Simulation summary

At the vdW-DF2 level, SnTiZn2O6 (space group R3) (+1.5% [0001] uniaxial strain) (remark: doubtful) shows a harmonic average of the effective mass of holes over crystal directions of 3.601 m_e.
According to rev-vdW-DF2, MoWSe2Te2 (space group Pm) (-1% [100] uniaxial strain) has an atomic volume of 23.3 Å^3/atom.
In the lab, RbNbO3 (Amm2) shows a volume of 13.63 Å³/atom (300 K, diffraction). According to PBEsol, perovskite-type RbNbO3 (space group Amm2) has an atomic volume of 13.4 Å^3/atom.
Experimentally, PtSb2 (geversite, pyrite type, Pa-3) has a density of 10.91 g/cm³. According to PBE+D3(BJ), PtSb2 (space group P-3m1) has a lattice constant a of 3.898 angstrom, a unit-cell parameter c of 5.264 angstrom, a ρ_calc of 10.52 g/cm^3 and an average nearest-neighbor distance of 2.692 angstrom.
According to PBEsol, EuSnN2 (space group P3m1) (remark: doubtful: the average over energy may be far from the value at the Fermi level itself, and can even change the other way) has a density of states within about 0.2 eV of the Fermi energy of 1.048 states/eV per atom.
According to PBEsol, Ga3AlN4 (space group Amm2) has a lattice constant a of 3.160 angstrom, a b of 6.319 angstrom, a unit-cell parameter c of 8.927 angstrom, a ρ_calc of 5.444 g/cm^3 and an average nearest-neighbor distance of 1.918 angstrom.
According to SevenNet-0 (machine-learned potential), NbNa3O8 (space group I-42m) has an atomic volume of 13.5 Å^3/atom.
At the r²SCAN level, Li4OI2 (space group I4/mmm) (remark: doubtful: it includes the strain energy of another functional's geometry) shows a ΔH_f of -1.71 eV per atom.
According to PBE+D3(BJ), Zn3Sn2MgO6 (space group Pmm2) (6 GPa) has a lattice constant a of 3.216 angstrom, a b of 10.87 angstrom, a unit-cell parameter c of 4.450 angstrom, a ρ_calc of 5.912 g/cm^3, an average nearest-neighbor distance of 1.974 angstrom and a Mg-site bond length averaged over the 2 nearest neighbours of 1.903 angstrom.
According to MS2, PbGe (space group F-43m) (remark: without LO-TO splitting) has a highest-frequency Γ mode without LO–TO splitting of 186 1/cm.
According to MACE-MPA-0 (machine-learned potential), Sn2Se3Te (space group P3m1) (remark: doubtful: it includes the strain energy of another functional's geometry) has a ΔH_f of -0.10 eV per atom.
According to r²SCAN, TaAs (space group I41md) (+3% biaxial strain in the (110) plane, other dimensions held) has an energy difference ΔE with respect to the unstrained lattice of 41.17 meV per atom and a mean in-plane stress σ_∥ (positive = tensile) of 11.72 GPa.
At the PBEsol level, an atomically thin sheet of WTaS4 (uniaxially strained in-plane by -1.5%, normal to a shortest lattice vector) shows a density of states within about 0.2 eV of the Fermi energy of 0.419 states/eV per atom, an energy difference ΔE with respect to the unstrained lattice of 2.888 meV per atom and an in-plane uniaxial stress (+ tensile, − compressive) of -1.929 N/m.
At the HSE06 level, InCuC2O6 (space group R-3) (3 GPa) shows a computed E_g (direct) of 2.126 eV.
According to PET-OMAD-S (machine-learned potential), Pb4S3Te (space group Cm) (P1-type order, 46% pairs of dissimilar atoms) has a ΔH_f of -0.47 eV per atom.
According to r²SCAN, GaIn2P3 (space group P3m1) has a bulk elastic modulus of 74 GPa.
At the rev-vdW-DF2 level, SnGe3Te4 (space group Pm) (remark: doubtful: the gap is so narrow that the bands may be crossed or inverted) shows a computed electronic band gap of 0.08 eV.
According to rSCAN, NbRu2Ti (space group Fm-3m) has a ΔH_f of -0.52 eV per atom.
According to HSE06@PBE, Ga4SeS3 (space group P3m1) (+0.8% biaxial strain in the (0001) plane) has a computed E_g (direct) of 1.949 eV.
According to WC, Hf2ZrSiO8 (space group Pm) has a ΔH_f of -3.41 eV per atom.
Experimentally, InNaTe2 (I4/mcm) at ambient pressure has a volume of 31.53 Å³/atom (diffraction). At the r²SCAN level, InNaTe2 (space group I4/mcm) (0.5 GPa) shows an atomic volume of 31.1 Å^3/atom.
In the lab, unstrained C (diamond, Fd-3m) shows a band gap of 5.5 eV (300 K). At the GW (G₀W₀@PBE) level, C (space group Fd-3m) (-2% (001) biaxial strain) shows a computed electronic band gap of 5.29 eV.
At the MACE-MPA-0 (machine-learned potential) level, Cu5Ag2Mn3 (space group P4/mmm) shows a lowest zone-center optical phonon frequency (negative if imaginary) of 55.19 1/cm.
At the PBEsol level, YLaN2 (space group P-6m2) (5 GPa) shows a lattice constant a of 4.084 angstrom, a unit-cell parameter c of 5.054 angstrom, a ρ_calc of 5.820 g/cm^3, an average nearest-neighbor distance of 2.358 angstrom and a La-site bond length averaged over the 5 nearest neighbours of 2.425 angstrom.